formula	symmetry	case	theory	remark	result	experimental value
O₂Sn	P-3m1	-	rev-vdW-DF2	-	volume 13.6 Å³ per atom	O2Sn (P42/mnm): volume 11.92 Å³/atom (diffraction)
Ag₂BaF₈Ti	P2/m	-	WC	-	calculated widest gap near the Fermi level 2.193 eV; calculated gap between filled and empty levels 2.193 eV	-
Ca3Zn2Ga	P-3m1	(10-10) surface, 13.3 Å film	r2SCAN meta-GGA	-	density of states within about 0.2 eV of the Fermi level 0.694 states/eV per atom	-
BCCoLa(100) slab	P4/nmm	9.3 Å thick	vdW-DF-cx	-	density of states within about 0.2 eV of the Fermi level 0.719 states/eV per atom; spin polarisation near the Fermi level -42.05 %; largest spin moment on one atom 0.620 μB	-
AuTi₂V	P4₂/mmc	substitutional zirconium impurity at the titanium site (Zr_Ti), 1/16 substitution	r2SCAN meta-GGA	-	substitution energy 0.44 eV	-
LaYAsSb	R3m	-	HSE12s	-	density of states within about 0.2 eV of the Fermi level 0.090 states/eV per atom	-
Al2V2O7	C2/c	(001) surface, 4.8 Å film	r²SCAN+D3(BJ)-ATM	-	ionization potential 5.26 eV	-
KGeCl3	P-1	neutral Ge interstitial, 30-atom cell	HSE06 hybrid DFT	-	largest shift of a host atom 1.127 Å	-
C₃N₂H₄I	C2/m	-	MS1	-	mean electron mass 2.00 electron masses	-
Pt₄Rh₃Ru₂(001) slab	C2/m	11.6 Å thick	HISS	-	density of states within about 0.2 eV of the Fermi level 0.804 states/eV per atom	-
Pb3Mg2Sn3S8	Cm	-	DFT (PBEsol)	-	volume 22.9 Å³ per atom	-
CoCu₄NiPt	C2/c	-	DFT (PBEsol)	-	volume 11.7 Å³ per atom	-
AsP₂S₆	P-31m	-	rev-vdW-DF2	-	energy of formation -0.14 eV per atom	-
In3GaTeSe3	Pm	-	PET-OMat-S+D3(BJ) (machine-learned potential)	-	volume 29.5 Å³ per atom	-
Pb5S3Se2	C2/m	(110) surface, 8.0 Å film	HSE06 hybrid DFT	-	calculated smallest direct gap 1.556 eV	-
CoIr₂Ni	I-4m2	-	DFT (PBEsol)	-	elastic Debye temperature 459.1 K	-
AsB₂P	I-42d	substitutional sulfur impurity at the arsenic site (SAs), 1/10 substitution	r2SCAN meta-GGA	-	calculated widest gap near the Fermi level 1.328 eV; calculated gap between filled and empty levels 0.000 eV	-
cubic AsB	F-43m	-	GFN1-xTB (tight binding)	-	calculated widest gap near the Fermi level 1.250 eV; calculated gap between filled and empty levels 1.250 eV	band gap 1.82 eV (cubic (zinc blende), single crystal, 300 K, UV-visible absorption)
Al₄CuNi₂Pt	Pmmm	substitutional manganese impurity at the nickel site (MnNi) (site 2 of 2), 1/8 substitution	HSE06 hybrid DFT	-	density of states within about 0.4 eV of the Fermi level 0.236 states/eV per atom	-
BiLi₂SbTe₄	P2/m	-	HISS+SOC	-	calculated widest gap near the Fermi level 0.661 eV; calculated gap between filled and empty levels 0.661 eV	-
Ba₂GaPd₄Zn₃	P-4m2	neutral zinc on the palladium site (ZnPd) (site 3 of 3), calculated in a cell of 30 atoms	r²SCAN+SOC	-	density of states within about 0.4 eV of the Fermi level 0.444 states/eV per atom	-
Co₆NiPd(11-20) slab	P3m1	3.8 Å thick	r²SCAN+rVV10	doubtful: it includes the strain energy of another functional's geometry	surface energy 2.59 J/m²	-
BaCu₂O₂	I4₁/amd	substitutional rhodium impurity at the copper site (RhCu), 1/12 substitution	DFT (PBEsol)	doubtful: it relaxed to a cell whose proportions differ from the given one's by over 8%	calculated widest gap near the Fermi level 0.618 eV; calculated gap between filled and empty levels 0.000 eV	-
chalcopyrite AgAlS₂	-	-	r²SCAN+D3(BJ)-ATM	-	calculated widest gap near the Fermi level 2.484 eV; calculated gap between filled and empty levels 2.484 eV	band gap 3.13 eV (single crystal, room-temperature gap)
Zr3TiN4	Cmmm	neutral H interstitial, 32-atom cell	r²SCAN+SOC	-	density of states within about 0.4 eV of the Fermi level 0.350 states/eV per atom	-
ordered HgS₀.₅Te₀.₅	I-42d	substitutional selenium impurity at the sulfur site (SeS), 1/8 substitution	r²SCAN+D3(BJ)-ATM	-	substitution energy 0.02 eV	-
BaIrP₂Rh	I-4m2	neutral missing iridium atom (VIr), relative to the pure elements, supercell of 25 atoms	DFT (PBEsol)	-	defect formation energy 1.70 eV	-
FePd2Cu	I4/mmm	(100) surface, 3.9 Å film	r2SCAN meta-GGA	-	density of states within about 0.2 eV of the Fermi level 0.628 states/eV per atom; spin polarisation near the Fermi level -53.06 %; largest spin moment on one atom 3.467 μB	-
Ag3Te2	P-421m	-	r2SCAN meta-GGA	-	energy of formation -0.07 eV per atom	-
GaAlSb2	Pmn21	-	MS1	-	mean electron mass 0.16 electron masses	-
La4Ga2Al	R-3m	-	SevenNet-l3i5 (machine-learned potential)	without LO-TO splitting	top optical phonon 246 cm⁻¹	-
HHfITe	R3m	2D sheet, 1 layer thick	HISS+SOC	-	calculated smallest direct gap 2.584 eV; hole mass (harmonic mean over directions) 0.523 m_e	-